Simulation summary

At the DFT (LDA) level, Mo2S3Te (P3m1) (-1.5% uniaxial strain along [0001]) shows a volume per atom of 18.3 A^3/atom.
According to DFT (PBE), ordered Hf0.4Ti0.6N (Immm, orthorhombic) has a mean density of states in a window of roughly ±0.2 eV centred on E_F of 0.359 states/eV per atom.
According to DFT (PBE), ordered Zr0.5Hf0.5O2 (P-4m2, tetragonal) has a heat of formation of -3.42 eV atom⁻¹.
According to AM05, Ba2PCl (R-3m) (+3% biaxial strain in the (10-10) plane) has a strain energy E_s of 9.931 meV atom⁻¹ and an avg. in-plane stress (+ = tension) of 1.436 GPa.
According to DFT (LDA), MgBe2P2 (P-3m1, trigonal) (uniaxial [11-20] strain of -2.4%) has a static dielectric constant of 16.3.
When SnO2 (rutile, P42/mnm) is measured, the band gap is 3.5 eV. According to DFT (r2SCAN), SnO2 (I-42d, tetragonal) has a theoretical minimum direct band gap of 2.848 eV.
At the PET-OMat-S (machine-learned potential) level, Fe3Pt2Co3 (P-4m2) (+1% biaxial strain in the (001) plane) shows a strain energy E_s of 1.606 meV atom⁻¹ and an avg. in-plane stress (+ = tension) of 1.981 GPa.
According to optB88-vdW, TaCrN2 (P4/mmm) has a heat of formation of -0.89 eV atom⁻¹.
According to DFT (PBEsol), AgCu2Al6 (P2/m, monoclinic) has a volume per atom of 17.0 A^3/atom.
At the DFT (PBEsol) level, ordered Al0.625Ga0.375 (C2/m, monoclinic) (remark: doubtful) shows a lattice parameter a of 10.06 Å.
When Si3N4 (Fd-3m) is measured, the band gap is 4.85 eV (powder, soft X-ray emission and absorption). At the hybrid DFT (HSE06) level, β-Si3N4 shows a theoretical minimum direct band gap of 5.987 eV.
According to DFT (PBEsol), VCr7N8 (P3m1, trigonal) has a mean density of states in a window of roughly ±0.4 eV centred on E_F of 0.641 states/eV per atom.
According to DFT (PBEsol), RuIrCo (P3m1) (-2.25% biaxial strain in the (0001) plane, other dimensions held) has a theoretical VBM–CBM gap of 0.00 eV.
According to PET-MAD-S 1.6 (machine-learned potential), ordered RuGe0.75Si0.25 (R3, rhombohedral) has a volume per atom of 14.1 A^3/atom.
At the DFT (r2SCAN) level, NaHF2 (R-3m, rhombohedral) shows a theoretical VBM–CBM gap of 7.79 eV.
According to DFT (PBE), SiIn (I-4m2) has a mean density of states in a window of roughly ±0.2 eV centred on E_F of 0.508 states/eV per atom and a mean Fermi speed of 9.980 10⁵ m/s.
At the DFT (PBE) level, Al5GaP6 (P31m) (-0.8% biaxial strain in the (0001) plane) shows a minimum optical phonon frequency ω_min at the Γ point (imaginary modes negative) of 97.03 cm⁻¹.
According to DFT (PBE), ordered Mo0.4W0.6 (C2/m, monoclinic) has a mean density of states in a window of roughly ±0.2 eV centred on E_F of 0.495 states/eV per atom.
At the DFT (r2SCAN) level, BaTi2SnO6 (P4/mmm, tetragonal) shows a calculated density of 5.989 g/cm3, a mean distance to the closest neighbouring atom of 2.133 Å, a lattice parameter a of 3.962 Å, a unit-cell edge length c of 7.907 Å and a mean distance between the barium site and the 12 closest atoms of 2.821 Å.
At the DFT (LDA) level, Na6SiWO8 (P2) (+0.5% biaxial strain in the (100) plane) shows an effective mass of electrons of 3.34 m₀.
According to DFT (LDA), CoAl2 (Cmmm) has a bulk elastic modulus of 158 GPa.
According to MACE-MPA-0 (machine-learned potential), Tl3ClBr2 (P-6m2, hexagonal) has a G_H of 5.26 GPa, a Hill-averaged Young's modulus of 14.48 GPa, a C11 of 23.11 GPa, a C12 of 18.11 GPa, a C13 of 15.79 GPa and a C33 of 33.59 GPa.
According to DFT (PBEsol), Hf2ZrC3 (P-3m1, trigonal) has a volume per atom of 12.4 A^3/atom.
According to DFT (PBEsol), ordered Ge0.25Si0.75 (P2/m, monoclinic) ((100) plane strained biaxially by -2.4%) has a strain energy E_s of 15.64 meV atom⁻¹ and an avg. in-plane stress (+ = tension) of -5.205 GPa.
As measured, unstrained LiBr (NaCl structure, Fm-3m) has a Young's modulus of 37.67 GPa (polycrystal, 298 K, Voigt-Reuss-Hill average of single-crystal constants, from single-crystal elastic constants). As measured, unstrained LiBr (rock salt, Fm-3m) has a shear modulus of 15.06 GPa (295 K, Hill average of single-crystal elastic constants, ultrasonic pulse). According to SCAN, LiBr (Fm-3m) (on the lattice of LiCl) has a G_H of 36.86 GPa, a Hill-averaged Young's modulus of 93.22 GPa, a C11 of 127.1 GPa, a C12 of 35.35 GPa and a C44 of 31.84 GPa.
According to rev-vdW-DF2, PtSnNb2Se8 (P3m1) has a mean density of states in a window of roughly ±0.4 eV centred on E_F of 0.386 states/eV per atom.
According to WC, a free-standing 2D crystal of Ga4TeSe2S (remark: doubtful) has an ionisation energy of 5.35 eV.
According to PET-OMat-S (machine-learned potential), Hf5ZrCN5 (Cm) (-2.4% uniaxial strain along [001]) has a volume per atom of 11.8 A^3/atom.
According to DFT (PBE), a free-standing 2D crystal of TaWS4 has a work function φ of 5.84 eV.
According to DFT (PBEsol), PbSi5Ge6 (P3m1, trigonal) (remark: doubtful: it includes the strain energy of another functional's geometry) has a heat of formation of 0.12 eV atom⁻¹.
At the DFT (PBE) level, Zn2SSe (P-4m2) (-1.5% biaxial strain in the (110) plane) shows a hole effective mass (harmonic mean over directions) of 0.309 m₀, a strain energy E_s of 2.693 meV atom⁻¹ and an avg. in-plane stress (+ = tension) of -1.274 GPa.
According to AM05, TaAl2 (P6_222, hexagonal) (pressure: 8 GPa) has a volume per atom of 15.6 A^3/atom.